Computed values

[MS-PBEl] BaCeCo2O6 (P4/mmm) (remark: doubtful): net moment = 0.0 μB per atom
[MS0] K₂NiBr₄ (I4/mmm, No. 139): net moment = 0.3 μB per atom
[rVV10] C10Br22 (P-1), -1.6% biaxial strain in the (100) plane: density of states within about 0.4 eV of the Fermi level = 0.150 states/eV per atom, energy relative to the unstrained cell = 1.217 meV/atom, mean in-plane stress, positive in tension = -0.514 GPa
[r²SCAN] PbSn₄O₉ (C2, No. 5): density = 6.256 g/cm³, mean distance to the nearest neighbour = 1.997 Å, lattice constant a = 7.916 Å, lattice constant b = 11.72 Å, lattice constant c = 5.321 Å, β of the conventional cell = 117.3 °
[r²SCAN] NbB₂ (P6₃/mmc, No. 194): density = 6.422 g/cm³, mean distance to the nearest neighbour = 1.960 Å, lattice constant a = 3.054 Å, lattice constant c = 14.66 Å, mean distance from the Nb site to its 10 nearest neighbours = 2.424 Å [expt.: NbB2 (ε, hexagonal, P6/mmm): density = 7 g/cm³ (theoretical density)]
[B1WC] Sr₂As₂O₂Se₃ (C2/m, No. 12): theoretical band gap = 1.5 eV
[SevenNet-0 (machine-learned potential)] TiRu₂Ni (I-4m2, No. 119): lowest optical phonon at the zone centre (negative if imaginary) = 123.2 cm⁻¹
[HSE] monoclinic TbHO₂: largest spin moment on one atom = 5.888 μB [expt.: ordered moment = 8.02 μB (for Tb, at 4.2 K, by neutron diffraction, on a powder)]
[vdW-DF2] Sc2ZnSb4 (P-4m2), -0.8% biaxial strain in the (001) plane: theoretical band gap = 0.0 eV
[mTASK] Hf₃SSeTe₄ (P3m1, No. 156), under biaxial strain of +1.6% in the (0001) plane: theoretical smallest direct gap = 0.862 eV
[GGA-PBEsol] Sc₂AlN₃ (Cm, No. 8): hole mass (harmonic mean over directions) = 0.419 m_e
[PET-OMAD-S (machine-learned potential)] Sn₃Hg₃Se₂Te₄ (C2/m, No. 12), C2/m ordering, 50% unlike pairs: volume = 27 Å³ per atom